Benchmark for Pd5InP (P4/mmm)

Lattice constant c. Calculations give 7.02 Å with PBE and 6.968 Å with r2SCAN. Experiment gives 6.917 Å (tetragonal) and 6.927 Å (powder, Rietveld refinement).

Lattice constant a. Calculations give 3.954 Å with r2SCAN and 3.981 Å with PBE. In the lab it is 3.93 Å (powder, Rietveld refinement) and 3.928 Å (tetragonal).